{"compound": "Hf4C2BiAs", "space_group": "P-6m2, hexagonal", "method": "r²SCAN", "permittivity at 633 nm (ε1)": -3.1, "permittivity at 633 nm (ε2)": 17}
{"compound": "Y3PtIn3Sn2", "space_group": "P-62m, hexagonal", "method": "r²SCAN", "shear modulus [GPa]": 26.7, "Young's modulus [GPa]": 71.3, "Poisson ratio": 0.34, "density [g/cm³]": 7.90, "hydrostatic bulk modulus [GPa]": 72.1, "universal anisotropy index": 2.1}
{"compound": "SrCaAl2", "space_group": "Cmcm", "method": "r²SCAN", "mean Bader basin volume (Sr) [Å³]": 30.9, "mean Bader basin volume (Ca) [Å³]": 38.2, "mean Bader basin volume (Al) [Å³]": 35.0}
{"compound": "ScHfGa6", "space_group": "P4/mmm, tetragonal", "method": "r²SCAN", "nearest neighbours (Ga–Ga) [Å]": 2.87, "nearest neighbours (Sc–Ga) [Å]": 2.87, "nearest neighbours (Hf–Ga) [Å]": 2.88}
{"compound": "θ-AlF3", "method": "r²SCAN", "shear modulus [GPa]": 77.7, "Young's modulus [GPa]": 191, "Poisson ratio": 0.23, "density [g/cm³]": 2.98, "hydrostatic bulk modulus [GPa]": 118, "universal anisotropy index": 0.02, "experiment": "AlF3 (R-3c): density 3.07 g/cm³ (288 to 298 K), bulk modulus 53.06 GPa (powder, 295 K, diamond-anvil X-ray diffraction)"}
{"compound": "CaLa3Zn3", "space_group": "Cmmm, orthorhombic", "method": "r²SCAN", "nearest neighbours (Zn–Zn) [Å]": 2.76, "nearest neighbours (La–Zn) [Å]": 3.03, "nearest neighbours (Ca–Zn) [Å]": 3.22}
{"compound": "Li2ZrCl6", "space_group": "R-3, rhombohedral", "method": "r²SCAN with spin–orbit coupling", "valence spin splitting [meV]": 0.00, "valence spin splitting coefficient α [eV Å]": 0.00, "conduction spin splitting [meV]": 0.00, "conduction spin splitting coefficient α [eV Å]": 0.00}
{"compound": "YHBr3", "space_group": "P2/c", "method": "r²SCAN+rVV10", "energy of formation [eV per atom]": -1.65}
{"compound": "LuMnF7", "space_group": "P21/m, monoclinic", "method": "r²SCAN+U", "energy of formation [eV per atom]": -3.35}
{"compound": "BaMgPd", "space_group": "P4/nmm", "method": "r²SCAN", "reflectance (450 nm) [%]": 54, "reflectance (550 nm) [%]": 50, "reflectance (633 nm) [%]": 56, "reflectance (650 nm) [%]": 59}
{"compound": "Zr3Ni4Si2", "space_group": "P-62m, hexagonal", "method": "r²SCAN", "nearest neighbours (Ni–Si) [Å]": 2.44, "nearest neighbours (Ni–Ni) [Å]": 2.46, "nearest neighbours (Zr–Ni) [Å]": 2.48}
{"compound": "C15H6BrF4N", "space_group": "P-1, triclinic", "method": "r²SCAN with spin–orbit coupling", "valence spin splitting [meV]": 0.00, "valence spin splitting coefficient α [eV Å]": 0.00, "conduction spin splitting [meV]": 0.00, "conduction spin splitting coefficient α [eV Å]": 0.00}
{"compound": "C5H6O6U", "space_group": "P21/c, monoclinic", "method": "r²SCAN+rVV10", "nearest neighbours (H–C) [Å]": 1.09, "nearest neighbours (C–O) [Å]": 1.25, "nearest neighbours (U–O) [Å]": 1.77}
{"compound": "Ba3CaSb2O6", "space_group": "P-3m1", "method": "r²SCAN", "plasma frequency [eV]": 2.14, "rms Fermi velocity [×10⁵ m/s]": 3.51, "resistivity times mean free path [×10⁻¹⁶ Ω m²]": 40.2, "lowest plasma frequency [eV]": 0.79, "highest plasma frequency [eV]": 2.56, "resistivity times mean free path along best axis [×10⁻¹⁶ Ω m²]": 28.1}
{"compound": "SrHf2N3", "space_group": "Immm, orthorhombic", "method": "r²SCAN", "elastic constant (C44) [GPa]": 117, "elastic constant (C55) [GPa]": 39.6, "elastic constant (C66) [GPa]": 125}
{"compound": "Rh2PtSn", "space_group": "P4/mmm", "method": "r²SCAN", "mean interband ε2 from 800 to 2500 nm": 31}